Computed values

crystal  space group  case  functional  mean atomic volume [Å³ per atom]  observed
iron thallium telluride (Fe₃TlTe₃)  P6₃/m  +1.6% [0001] uniaxial strain  GGA-PBE  24  unstrained Fe3TlTe3 (P63/m): volume = 22.84 Å³/atom (diffraction)
hafnium tin oxide (HfSn₃O₈)  Cmmm  (001) biaxial strain, ε = -0.5%  GGA-PBE  13  -
InB₃N₄  P6̄m2  -  PBE+D3(BJ)  12  -
hcp elemental lithium  P6₃/mmc  -  LDA  19  volume = 21.34 Å³/atom (78 K, diffraction)
In3GaP4  P3m1  -  GGA-PBEsol  24  -
CdHgTe2  P3m1  -1% uniaxial strain along [11-20]  r²SCAN  35  -
GaAlNAs  R3m  -  r2SCAN+rVV10  17  -
β-LiAg  Pm3̄m  -  r²SCAN  16  volume = 15.90 Å³/atom (diffraction)
molybdenum cobalt nickel silicide (Mo₂Co₂NiSi₄)  P3m1  (0001) biaxial strain, ε = -3%  GGA-PBEsol  13  -
chromium lead oxide (CrPbO₄)  Cmmm  (001) biaxial strain, ε = +1%  SevenNet-l3i5 (machine-learned potential)  12  unstrained CrPbO4 (P21/c): volume = 14.62 Å³/atom (diffraction)
lanthanum yttrium scandium oxide (LaY₂ScO₆)  R3  +1% [112̄0] uniaxial strain  LDA  14  -
Pd-Zn-Al compound PdZnAl₆  Pmmm  -2% [100] uniaxial strain  GGA-PBEsol  15  -
Y3Ni6Si2  Im-3m  +1.2% uniaxial strain along [111]  SevenNet-0 (machine-learned potential)  15  -
HfTa2NbC4  Cm  -2.25% biaxial strain in the (001) plane  LDA  11  -
Li-Hg compound LiHg₃  P6₃/mmc  (0001) biaxial strain, ε = +2.4%  GGA-PBEsol  21  -
PbSi2Ge3  C222  -1.5% biaxial strain in the (010) plane  PET-OMAD-S (machine-learned potential)  24  -
HfSiO4  I41/amd  -  GGA-PBEsol  11  volume = 10.73 Å³/atom (diffraction)
B2 MgLi  Pm3̄m  -  LDA  19  -
InGa2AlSb4  Cm  -  GGA-PBE  32  -
C14 Laves phase ZrFe₂  -  at a pressure of 4.5 GPa  r²SCAN  14  ZrFe2 (Fd-3m) at ambient pressure: volume = 14.83 Å³/atom (diffraction)
indium gallium aluminum oxide (InGa₂AlO₆)  R3  -2% [0001] uniaxial strain  GGA-PBE  10  -
divanadium trioxide  R3̄m  -  GGA-PBEsol  18  V2O3 (R-3c): volume = 9.88 Å³/atom (diffraction)
lanthanum vanadium selenide (LaVSe₄)  P6̄m2  -  PBE+D3(BJ)  25  -
InBSeF₄  F4̄3m  -  LDA  13  -